Simulation summary

[HSE06 hybrid DFT] PbNa2GeO4 in I222: theoretical band gap = 3.94 eV
[HSE06 hybrid DFT] Na2IrBr6 in Fm-3m: theoretical band gap = 0.00 eV
[optB86b-vdW] Sc₅NbRu₈In₂ in #10: theoretical band gap = 0.00 eV
[vdW-DF3-opt2] C₁₅Bi₂O₁₅W₃ in #2, at 0.5 GPa (remark: doubtful: the cell isn't fully relaxed): theoretical band gap = 1.98 eV
[PBE0-1/3] AgZnInTe₃ in #8: theoretical band gap = 2.05 eV
[WC] NbSnSe₄, nanosheet, +2% biaxial strain in its plane: theoretical band gap = 0.00 eV
[HSE06 hybrid DFT] Pb2SnS3 in Immm: theoretical band gap = 0.37 eV
[DFT-LDA] magnesium indium selenide (MgIn₂Se₄) in #111: theoretical band gap = 0.95 eV
[r2SCAN meta-GGA] VNb₃Mo₃Al in #146: theoretical band gap = 0.00 eV
[HSE06 hybrid DFT] Hf₃Ga₅ in #47: theoretical band gap = 0.00 eV
[DFT (PBEsol)] Rh₄CuAl₅ in #123, -1.2% biaxial strain in the (001) plane: theoretical band gap = 0.00 eV
[HSE12s] manganese(II) hexafluorotitanate (MnTiF₆) in #2, -3% biaxial strain in the (010) plane: theoretical band gap = 4.15 eV
[vdW-DF3-opt2] Cs₃NbO₄ in #44: theoretical band gap = 3.22 eV
[DFT (PBEsol)] Ba₇ScBi₂O₂ in #139: theoretical band gap = 0.00 eV
[HSE06 hybrid DFT] Ba7In3O2 in Cmmm: theoretical band gap = 0.00 eV
[rev-vdW-DF2] beta-gallium(II) selenide in #194, -1% uniaxial strain along [11-20]: theoretical band gap = 0.79 eV [experiment: unstrained GaSe (P63/mmc): band gap = 2.0 eV]